Compound & Space group & System & Theory & Result & measured \\
\hline
ZrGe2Si3N8 & Imm2 & - & HSE06 & computed largest gap near E_F 3.179 eV; computed energy of the lowest unoccupied state relative to the highest occupied state 3.179 eV & - \\
W2AlGe3 & Amm2 & - & PET-OMAD-S (machine-learned potential) & S-wave velocity of the polycrystalline material 3.314 km/s; Debye temperature from elastic wave velocities 443.7 K & - \\
V2Se3 & P2_1/m & (010) slab, 11.4 Å slab & r2SCAN & surface energy per unit area 0.7 J/m2 & - \\
Sn2GeSiO8 & Imm2 & - & HSE06 & computed largest gap near E_F 3.792 eV; computed energy of the lowest unoccupied state relative to the highest occupied state 3.792 eV & - \\
HfIr5Al4 & P4/mmm & - & r2SCAN & atomic volume 14 Å³/atom & - \\
Pt4NiCu11 & Fmmm & - & BEEF-vdW & average DOS within approximately ±0.4 eV of the Fermi level 0.624 states/eV per atom & - \\
Cs2TeOF4 & Cmcm & neutral O_{i}, 32-atom supercell & LDA & computed largest gap near E_F 3.414 eV; computed energy of the lowest unoccupied state relative to the highest occupied state 3.414 eV & - \\
Hf3Zr2N5 & Cm & neutral Hf_{Zr} (site 1 of 2), 30-atom supercell & PBEsol & average DOS within approximately ±0.4 eV of the Fermi level 0.337 states/eV per atom & - \\
RbLiH2Br4 & I222 & - & PBEsol+D3 & CBM effective mass 0.34 mₑ & - \\
Cs3RbRhO4 & Cm & - & PBEsol & largest atomic spin magnetic moment 1.525 μB; median of the energy distribution of optical transitions 5.382 eV; mixing enthalpy with respect to C2/m Cs4RhO4 and C2/m Rb4RhO4 0.963 meV per atom & - \\
Mg3Y3Cu2Ga & P31m & neutral Ga_{Y}, 27-atom supercell & SOGGA & average DOS within approximately ±0.4 eV of the Fermi level 0.675 states/eV per atom & - \\
Mg3HfCo8 & P3m1 & neutral V_{Mg} (next to 12 Co and 4 Mg), 36-atom supercell & r2SCAN & average DOS within approximately ±0.4 eV of the Fermi level 0.793 states/eV per atom; spin polarization P close to the Fermi level -54.81 %; largest atomic spin magnetic moment 1.881 μB & - \\
Ir4Ni & R-3m & - & r2SCAN+rVV10 & average DOS within approximately ±0.2 eV of the Fermi level 1.100 states/eV per atom & - \\
Hf4NbC2N3 & I4mm & - & PET-OMAD-S (machine-learned potential) & Hill-averaged shear modulus G_H 161.8 GPa; E_Hill 400.8 GPa; elastic stiffness coefficient c11 474.0 GPa; elastic stiffness coefficient c12 207.2 GPa; elastic stiffness coefficient c13 99.41 GPa; elastic stiffness coefficient c33 540.0 GPa & - \\
TiMoMn4 & F-43m & Cu substituting for Mn, 1 in 16 & LDA & average DOS within approximately ±0.4 eV of the Fermi level 1.341 states/eV per atom & - \\
RuNi2Al3 & P4/mmm & (101) slab, 8.4 Å slab & HSE06 & computed energy band gap 0.0 eV & - \\
Ga3Al2N5 & Imm2 & Pb substituting for Ga (site 1 of 2), 1 in 15 & HSE06 & computed largest gap near E_F 2.132 eV; computed energy of the lowest unoccupied state relative to the highest occupied state 0.696 eV; net magnetic moment of the simulation cell (spin only) 1 μB; largest atomic spin magnetic moment 0.193 μB & Al0.4Ga0.6N (alloy, wurtzite, P63mc): band gap 4.22 eV (film, 295 K, optical transmission) \\
CaCuO2 & P4/mmm & Na substituting for Cu, 1 in 8 & N12 & average DOS within approximately ±0.4 eV of the Fermi level 0.170 states/eV per atom & - \\
MnCo4Ga5 & P4/mmm & - & MACE-MPA-0 (machine-learned potential) & bulk elastic modulus 145 GPa & - \\
PtSi3As2 & P1 & Ge_{Si} (site 1 of 6), 1 in every 18 substituted & HSE06 & computed largest gap near E_F 0.760 eV; computed energy of the lowest unoccupied state relative to the highest occupied state 0.760 eV & - \\
SrPd4In & F-43m & - & PBEsol & bulk elastic modulus 117 GPa & - \\
NbSe2I2 & C2/m & two-dimensional crystal, 2L & r2SCAN+D3(BJ) & IP 5.4 eV & - \\
WPdNi2Ge2 & P4mm & neutral Pd-on-Ni antisite, 24-atom cell, from the pure elements & PBEsol & formation energy 0.4 eV & - \\
Au4Cu & I4/m & - & vdW-DF-cx & average DOS within approximately ±0.2 eV of the Fermi level 0.272 states/eV per atom & - \\